- wurtzite GaAs (P63mc), (10-10) surface, 14.0 Å film: LDA ionization energy 5.01 eV; vs lab value: GaAs (F-43m): ionisation energy = 5.56 eV
- Cd5S2Se2Te (I-4m2): SevenNet-0 (machine-learned potential) elastic constant C44 16.85 GPa, Poisson's ratio (Hill average) 0.368, longitudinal speed of sound in a polycrystal 3.429 km/s, transverse speed of sound in a polycrystal 1.565 km/s, elastic Debye temperature 169.8 K
- zinc-blende SnC (F-43m), (110) surface, 9.0 Å film, hydrogen-capped: HSE06@PBE computed smallest direct gap 2.479 eV
- SbGaSe2Te (Cm, #8), freestanding sheet, N = 2 layers: PBE+D3(BJ) cleavage energy 0.43 J/m²
- VTiO4 (Cm, #8): PET-OMat-S (machine-learned potential) volume 12.1 Å³ per atom
- Ni3S4 (Fd-3m, #227), neutral sulfur vacancy (VS), 28-atom supercell: PBEsol mean outward shift of the defect site's first shell of neighbours 0.169 Å, largest shift of a host atom 0.445 Å
- MgCd (Pmma), (110) surface, 8.2 Å film: LDA density of states within about 0.2 eV of the Fermi level 0.366 states/eV per atom
- VHfO4, slab model of the (010) surface, t_film ≈ 13 Å, surface ∥ parent {110}_tet: PBEsol lattice constant a 3.083 Å, lattice constant b 6.539 Å, mean distance to the nearest neighbour 1.922 Å, height between the outermost atoms 12.40 Å
- Ge5Sn2C5 (Pm, #6): PBE+D3(BJ) formation energy 0.70 eV per atom
- Mo3C2P (R32, #155), neutral carbon vacancy (VC), 24-atom supercell: PBEsol density of states within about 0.4 eV of the Fermi level 0.467 states/eV per atom
- Ga2ZnS4 (I-42m, #121): HSE06+D4 computed smallest direct gap 3.161 eV
- ZrHfNi2Co2Si4 (C222, #21): PBE (remark: doubtful: it includes the strain energy of another functional's geometry) formation energy -0.74 eV per atom
- AlBN2 (P3m1, #156), (11-20) surface plane, film thickness 8.6 Å: PET-OMat-S (machine-learned potential) surface energy 0.90 J/m²
- PtRu3 (Pm-3m, #221): PET-OMat-S (machine-learned potential) energy of mixing from Pt and Ru in the Fm-3m structure -12.31 meV/atom
- MnMg3Te4 (P-4m2, #115), neutral tellurium vacancy (VTe) (next to 4 Mg), 32-atom simulation cell, with respect to the elemental phases: PET-OMat-S (machine-learned potential) formation energy 3.60 eV
- herzenbergite (SnS): PBE volume 25.7 Å³ per atom; vs lab value: volume = 24.31 Å³/atom (diffraction)